DFT results

monoclinic MgMnW2O8 [P2, monoclinic], spins parallel
functional: PBEsol+U
remark: doubtful: the cell isn't fully relaxed
atomic volume: 11.2 Å³/atom

rhombohedral BiVCl6 [R-3, rhombohedral], +2% uniaxial strain along [0001], other dimensions held
functional: DFT-HSE06
largest atomic spin magnetic moment: 1.882 μB

hexagonal LaInGa [P63/mmc, hexagonal]
functional: PET-OMAD-S (machine-learned potential)
formation enthalpy: -0.52 eV atom⁻¹

Hg7S3Te4 [R3m]
functional: DFT-PBEsol
atomic volume: 30.6 Å³/atom

cubic Ti3Ge [Pm-3n, cubic]
functional: MACE-MPA-0 (machine-learned potential)
atomic volume: 15.5 Å³/atom

BaVCoP2 [I-4m2], at 1.5 GPa
functional: DFT-PBEsol
magnetization M: 0.09 Bohr magnetons per atom

orthorhombic InGaS3 [Cmc21, orthorhombic], -0.5% uniaxial strain along [001]
functional: r2SCAN+D3(BJ)
calculated band-gap energy: 2.32 eV
experiment: unstrained InGaS3 (P61): band gap = 2.73 eV (imaging spectroscopic ellipsometry)

Li2YLuS4 [I-4m2]
functional: DFT-PBEsol
atomic volume: 19.3 Å³/atom